Simulation summary

crystal, space group, system, measured, theory, remark, result
uranium tetraboride, "P4/mbm, no. 127", -, volume 9.96 Å³/atom (diffraction), "PET-OMat (a learned potential that was trained on PBE), at its own relaxed structure and not DFT's", -, volume per atom 10 Å^3/atom
orthorhombic gadolinium aluminate, -, -, -, HSE06+D3, -, C33 416 GPa; C44 156 GPa; C66 167 GPa
rock-salt BaS, Fm-3m, on the r2SCAN+rVV10 structure, "smallest direct gap 3.94 eV (NaCl structure, 2 K, at X)", QSGW, -, theoretical E_g^dir 4.71 eV
GdNi, "Cmcm, no. 63", -, -, r²SCAN+rVV10, -, atomisation energy per atom 4.91 eV per atom
potassium cyanide, "Pmmn, no. 59", -, -, HSEsol, -, theoretical VBM–CBM gap 6.8 eV
tantalum pentachloride, "C2/m, no. 12", -, -, HSE06, -, lattice constant a 20.366 Å; unit-cell edge length b 18.928 Å; c 6.678 Å; β 91.27 °
rhombohedral bismuth triiodide, -, -, "smallest direct gap 1.96 eV (single crystal, spectroscopic ellipsometry)", r2SCAN, -, theoretical E_g^dir 2.84 eV
BaCu2GeS4, P3121, -, -, PBEsol, -, formation energy per atom -0.9 eV per atom
Ag2CrO4, Pnma, -, "a = 10.065, b = 7.013, c = 5.538 Å (powder X-ray diffraction, on the paper's own axes)", HSE06+D3, D3 may have made this false, lattice constant a 10.053 Å; unit-cell edge length b 6.909 Å; c 5.532 Å
Cs2MgGe3Se8, "P2_12_12_1, no. 19", -, "volume 30.95 Å³/atom (293 K, diffraction)", B3LYP, it relaxed far from the starting structure, volume per atom 38 Å^3/atom
rock-salt rubidium bromide, "Fm-3m, no. 225", -, "RbBr (Fm-3m): highest zone-centre phonon 88 cm⁻¹ (film, far-infrared transmission)", MS2, without LO-TO splitting, highest-frequency Γ mode without LO–TO splitting 85 cm-1
BaLa2ZnO5, "I4/mcm, no. 140", -, -, r2SCAN, -, atomisation energy per atom 5.91 eV per atom
LiAl(PO4)(OH), P-1, -, "refractive index 1.623 (montebrasite, at 589 nm, middle principal value)", HSE06+D3, "of the electrons alone, at long wavelengths", refraction index 1.62; linear birefringence 0.0294
1T-ZrS2, P-3m1, on the r2SCAN+rVV10 structure, "electronic permittivity 9.23 (CdI2 type, in the basal plane, 298 K, infrared reflectance)", r2SCAN, -, electronic dielectric constant 8.09
MnI2, P-3m1, -, -, PBE, -, volume per atom 39 Å^3/atom
Nb2AlC MAX phase, P63/mmc, -, -, rev-vdW-DF2, "the same as without the splitting, since it is a metal in rev-vdW-DF2", highest Γ-point phonon frequency including LO-TO splitting 639 cm-1
BeI2, I41/acd, -, -, vdW-DF3-opt2, -, theoretical VBM–CBM gap 3.7 eV
alpha-lithium oxide, -, -, "Young's modulus 140 GPa (ceramic), C11 202 GPa (300 K, inelastic neutron scattering), C12 21.5 GPa (300 K, inelastic neutron scattering)", vdW-DF-cx, -, aggregate shear modulus 69.1 GPa; tensile modulus (isotropic) 160 GPa; isotropic Poisson's ratio 0.155; C11 198 GPa; C12 16.5 GPa; C13 16.5 GPa
K3CdB5O10, "P2_1/c, no. 14", -, -, revPBE+D3, -, theoretical VBM–CBM gap 4.0 eV
A15 triniobium aluminide, "Pm-3n, no. 223", -, -, PBE0, -, spin magnetic moment μ_S on the niobium atom 0.00 μ_B
Be3Al2Si6O18 beryl, -, -, "C33 265 GPa (beryl), C44 66.1 GPa (hexagonal, single crystal, 298 K), C66 97.25 GPa (beryl)", r²SCAN+D4, -, C33 286 GPa; C44 65.6 GPa; C66 90.4 GPa
La10OSe14, "I4_1/acd, no. 142", -, "a = 15.92, c = 21.065 Å (293 K, diffraction)", MS2, -, lattice constant a 15.891 Å; c 21.014 Å
rock-salt ytterbium phosphide, -, -, -, PBEsol, -, formation energy per atom -1.2 eV per atom
bcc potassium, -, -, volume 75.62 Å³/atom (diffraction), optB86b-vdW, -, volume per atom 70 Å^3/atom